DFT results

When Hf2Ti2SbAs in I4mm is calculated with r2SCAN meta-GGA, the heat of formation is -0.77 eV/atom.
We ran r2SCAN meta-GGA on SmAu4Hg2 in I4/mmm and found that its heat of formation is -0.37 eV/atom.
When Cu2FeF9 in P-3m1 is calculated with r2SCAN+U, the net spin moment is 0.00 μB per atom.
When rock-salt lead sulphide is calculated with r2SCAN+rVV10, the bulk modulus B is 61 GPa. Experiment gives it a bulk modulus of 62 GPa (cubic, polycrystal, 293 K).
We ran r2SCAN meta-GGA on Li4ScRhSn2 in R3m and found that its shear modulus is 33 GPa and its Young's modulus (Y) is 83 GPa.
When α-ThC2 in C2/c is calculated with r2SCAN+rVV10, the average volume per atom is 15.5 Å^3/atom. As measured, ThC2 (C2/c) has a volume of 14.69 Å³/atom (diffraction).
We ran HSEsol on Cs2KSbBr6 in Fm-3m and found that its net spin moment is 0.00 μB per atom.
We ran r2SCAN meta-GGA on Ag6V2F9 in C2/c and found that its heat of formation is -1.97 eV/atom.